{"compound": "rhombohedral NdOF", "space_group": "R-3m", "expt.": "volume = 14.74 Å³/atom (diffraction)", "method": "optB86b-vdW", "atomic volume [Å^3/atom]": 14.9}